Calculated properties

- Al$_{2}$SiTe in I-42d, tetragonal: GGA-PBEsol computed direct gap E$_{g}$,dir 0.922 eV
- GaAgCaTe$_{3}$ in Cm, monoclinic: r²SCAN computed direct gap E$_{g}$,dir 0.619 eV
- GaZn$_{2}$LiO$_{4}$ in I-42m, tetragonal: HISS computed direct gap E$_{g}$,dir 4.590 eV, reciprocal of the direction-averaged inverse hole effective mass 0.940 m_0
- Bi$_{4}$MgO$_{8}$ in P-1, triclinic: GW (G0W0@HSE06) computed direct gap E$_{g}$,dir 2.593 eV
- SrB2C2 in I4/mcm, on the lattice of CaB2C2: LDA (remark: doubtful: the gap is so narrow that the bands may be crossed or inverted) computed direct gap E$_{g}$,dir 0.607 eV
- hexagonal La$_{2}$O$_{3}$ in P-3m1, trigonal, biaxially strained by +2.4% in the (10-10) plane, cell otherwise fixed: HSE06 computed direct gap E$_{g}$,dir 5.361 eV; vs observed: La2O3 (C-form, Ia-3): optical gap = 5.6 eV (film, onset of strong absorption, UV absorption edge)
- In3AlP2As2 in P3m1, -4.5% uniaxial strain along [1-100]: RS-DDH+SOC computed direct gap E$_{g}$,dir 0.775 eV
- BiLiS$_{2}$ in R-3m, rhombohedral, biaxially strained by +1.5% in the (0001) plane, cell otherwise fixed: DD-r²SCANH computed direct gap E$_{g}$,dir 2.165 eV
- zinc-blende MgTe: HSE06 computed direct gap E$_{g}$,dir 3.272 eV; vs observed: band gap = 3.6 eV
- Mg3Cd2ZnS6 in P3m1: HSE06 computed direct gap E$_{g}$,dir 2.817 eV
- TiPbO$_{3}$ in C2/m, monoclinic: N12 (remark: doubtful) computed direct gap E$_{g}$,dir 2.451 eV
- TiZn$_{2}$O$_{4}$ in P-3m1, trigonal: r²SCAN computed direct gap E$_{g}$,dir 3.717 eV; vs observed: TiZn2O4 (cubic inverse spinel, Fd-3m): optical gap = 3.44 eV (direct Tauc plot, phase assigned within multiphase powder, diffuse reflectance Tauc plot)
- WAl$_{2}$O$_{6}$ in P-31m, trigonal, at 2.5 GPa: B3PW91 computed direct gap E$_{g}$,dir 4.606 eV
- AlGaSc$_{3}$N$_{5}$ in R3m, rhombohedral, -1.5% uniaxial strain parallel to [0001]: HSE06 computed direct gap E$_{g}$,dir 3.726 eV
- Sc$_{2}$CuAuTe$_{4}$ in I-42m, tetragonal, cell parameters taken from AuCuIn$_{2}$Te$_{4}$: r²SCAN+SOC computed direct gap E$_{g}$,dir 0.787 eV
- InSbTe$_{3}$ in R3m, rhombohedral, +4.5% [1-100]/[0001] shear strain: r²SCAN+D3(BJ) (remark: doubtful: the gap is so narrow that the bands may be crossed or inverted) computed direct gap E$_{g}$,dir 0.760 eV